First-principles data

Task: estimate the PBEsol result for InCd<sub>2</sub>KTe<sub>2</sub>Se<sub>2</sub> (space group Fmm2).
Answer: cell volume per atom 33.0 Å³ per atom

Task: estimate the PET-MAD-S 1.6 (machine-learned potential) result for Ba3S2Se (space group P-3m1).
Answer: cell volume per atom 34.2 Å³ per atom

Task: estimate the LDA result for HfNb<sub>3</sub>Ta<sub>2</sub>C<sub>6</sub> (space group P3m1).
Answer: cell volume per atom 11.1 Å³ per atom

Task: estimate the PET-OMAD-S (machine-learned potential) result for AlN (aluminum nitride) (uniaxial [0001] strain of -1%).
Answer: cell volume per atom 10.4 Å³ per atom
In experiments on unstrained AlN (P63mc), the volume is 10.43 Å³/atom (diffraction).

Q: What does r²SCAN give for Zn<sub>4</sub>CdTe<sub>5</sub> (space group R3m)?
A: The cell volume per atom is 29.9 Å³ per atom.

Q: What does PBEsol give for CaBa<sub>4</sub>Se<sub>5</sub> (space group I4/mmm)?
A: The cell volume per atom is 33.4 Å³ per atom.

Q: What does PBEsol give for PtIr<sub>3</sub> (space group P4/mmm)?
A: The cell volume per atom is 14.3 Å³ per atom.

Task: estimate the r²SCAN result for ZrAl<sub>2</sub>BaO<sub>6</sub> (space group P-3m1).
Answer: cell volume per atom 12.8 Å³ per atom

Task: estimate the PET-MAD-S 1.6 (machine-learned potential) result for Sn<sub>4</sub>Cu (space group Ccce) (remark: doubtful).
Answer: cell volume per atom 24.9 Å³ per atom

Task: estimate the PET-OMat-S (machine-learned potential) result for Al<sub>3</sub>B<sub>3</sub>As<sub>4</sub>Sb<sub>2</sub> (space group P3m1).
Answer: cell volume per atom 20.4 Å³ per atom

Q: What does HSE12s give for AlIr<sub>2</sub>TaCa (space group I-4m2)?
A: The cell volume per atom is 19.1 Å³ per atom.

Q: What does PBEsol give for RuLaP (space group P4/nmm)?
A: The cell volume per atom is 20.8 Å³ per atom.

Q: What does vdW-DF3-opt2 give for LaMg<sub>2</sub>Sr (space group P4/mmm)?
A: The cell volume per atom is 32.7 Å³ per atom.

Q: What does PET-OMat-S (machine-learned potential) give for Ga<sub>2</sub>IrRhBa (space group I-4m2)?
A: The cell volume per atom is 21.4 Å³ per atom.

Q: What does PBEsol give for chalcopyrite cadmium tin arsenide (-0.8% (110) biaxial strain)?
A: The cell volume per atom is 27.7 Å³ per atom.

Task: estimate the rVV10 result for SiCl<sub>4</sub> (silicon tetrachloride) (space group I-42m).
Answer: cell volume per atom 27.3 Å³ per atom

Q: What does HSE06 give for LaLi<sub>2</sub>AgP<sub>2</sub> (space group P-3m1) (uniaxial [0001] strain of +3%)?
A: The cell volume per atom is 18.4 Å³ per atom.

Task: estimate the PBEsol result for Al<sub>3</sub>InP<sub>2</sub>Sb<sub>2</sub> (space group P-4m2).
Answer: cell volume per atom 25.8 Å³ per atom

Task: estimate the PET-MAD-S 1.6 (machine-learned potential) result for GaPt<sub>2</sub>Hf (space group P6<sub>3</sub>/mmc).
Answer: cell volume per atom 17.0 Å³ per atom

Task: estimate the PBEsol result for BaSnF4 (space group Amm2).
Answer: cell volume per atom 18.6 Å³ per atom

Task: estimate the SevenNet-l3i5 (machine-learned potential) result for PdGa2F6 (space group Fm-3m).
Answer: cell volume per atom 13.8 Å³ per atom

Q: What does PET-OMat-S+D3(BJ) (machine-learned potential) give for 3R-MoSSe (space group R3m) (+0.75% biaxial strain in the (0001) plane)?
A: The cell volume per atom is 18.7 Å³ per atom.

Task: estimate the MS2 result for Cd<sub>2</sub>KRbCl<sub>4</sub>Br<sub>2</sub> (space group I4/mmm).
Answer: cell volume per atom 29.6 Å³ per atom

Task: estimate the SevenNet-l3i5 (machine-learned potential) result for MoNb<sub>7</sub>Ta<sub>4</sub> (space group I4/mmm).
Answer: cell volume per atom 18.1 Å³ per atom

Q: What does r2SCAN+rVV10 give for Ge<sub>2</sub>S<sub>3</sub>Te (space group Pmn2<sub>1</sub>)?
A: The cell volume per atom is 23.6 Å³ per atom.

Task: estimate the r²SCAN result for Sn<sub>3</sub>Ge<sub>2</sub>C (space group I-4m2) (uniaxial [001] strain of +2%).
Answer: cell volume per atom 24.3 Å³ per atom

Q: What does r²SCAN give for WZnCa<sub>2</sub>O<sub>6</sub> (space group I4/m)?
A: The cell volume per atom is 11.7 Å³ per atom.

Q: What does LAK give for AlCuNi<sub>2</sub> (space group P4/mmm)?
A: The cell volume per atom is 11.7 Å³ per atom.

Task: estimate the PBEsol result for Sn<sub>2</sub>Ru (space group I4/mcm) (+1.6% (100) biaxial strain).
Answer: cell volume per atom 19.6 Å³ per atom
As measured, unstrained Sn2Ru (I4/mcm) has a volume of 19.37 Å³/atom (diffraction).

Task: estimate the revTPSS result for SnSi<sub>5</sub> (space group P3m1).
Answer: cell volume per atom 22.3 Å³ per atom

Task: estimate the r²SCAN result for Cu<sub>2</sub>ZnSnS<sub>4</sub> (CZTS) (space group I-4) (uniaxial [001] strain of -3%).
Answer: cell volume per atom 19.7 Å³ per atom
In experiments on unstrained Cu2ZnSnS4 (I-4), the volume is 20.02 Å³/atom (293 K, diffraction).

Task: estimate the r²SCAN result for Ag2S3 (space group Fdd2).
Answer: cell volume per atom 20.8 Å³ per atom